First-principles data

Experiment gives ScN (Fm-3m) a highest zone-centre phonon of 340.7 cm⁻¹ (film, spectroscopic ellipsometry). LAK gives rocksalt ScN (Fm3̄m) (remark: without LO-TO splitting) a highest Γ-point phonon frequency of 314 cm^-1.
DFT (PBEsol) gives Co₃Ti₃Si₂Ge (P6̄) ((0001) biaxial strain, ε = -1%) a density of states within about 0.2 eV of the Fermi energy of 0.713 states/eV per atom, an energy difference ΔE with respect to the unstrained lattice of 2.414 meV/atom and an avg. in-plane stress (+ = tension) of -3.078 GPa.
SevenNet-0 (machine-learned potential) predicts that Nb3VC4 (Pm-3m) has a VRH shear modulus G of 123.0 GPa, a polycrystalline Young's modulus (Hill) of 327.1 GPa, a second-order elastic constant C11 of 576.6 GPa, a second-order elastic constant C12 of 192.6 GPa, a second-order elastic constant C44 of 90.53 GPa and a Poisson's ratio (Voigt–Reuss–Hill average) of 0.330.
HSE03 gives a two-dimensional crystal of BiSbSTe₂ a calculated band-gap energy of 1.57 eV.
MACE-MPA-0 (machine-learned potential) gives TaNb₃VN₅ (tantalum niobium vanadium nitride) (R3m) (at 4 GPa) an average volume per atom of 10.4 A^3/atom.
PW91+SOC gives α-Zr (P63/mmc) (-1.5% biaxial strain in the (10-10) plane) (remark: doubtful) a Fermi-surface average of vF of 2.872 10⁵ m/s.
As measured, Sc2O3 (Ia-3) has a highest zone-centre phonon of 669 cm⁻¹ (powder, Raman). DFT (PBEsol) predicts that Sc2O3 (R-3c) (remark: without LO-TO splitting) has a highest Γ-point phonon frequency of 638 cm^-1.
DFT (PBE) gives a two-dimensional crystal of SnBiInTe₄ (tin bismuth indium telluride) a directional harmonic mean hole mass ⟨1/mh*⟩⁻¹ of 0.240 m_0.
DFT (PBE) predicts that the In-Sn compound In₃Sn (Cmmm) ((010) biaxial strain, ε = -0.75%) has a min. optical phonon freq. at Γ (imag. as negative) of 10.81 cm^-1.
DFT (PBEsol) gives Hf₂TiTaO₈ (hafnium titanium tantalum oxide) (P2) a formation energy of -3.27 eV per atom.
PBE+D3(BJ) predicts that 1T-HfSe₂ (P3̄m1) has an average volume per atom of 24.2 A^3/atom.
DFT (PBEsol) predicts that NbTaAsP (Imm2) (uniaxial [100] strain of -1.5%) has a unit-cell edge length a of 3.311 Å, a b-axis lattice constant of 3.409 Å, a cell length c of 11.51 Å, a crystal density of 9.710 g cm⁻³, a mean nearest-neighbor separation of 2.533 Å and a smallest first-neighbour distance of phosphorus of 2.505 Å.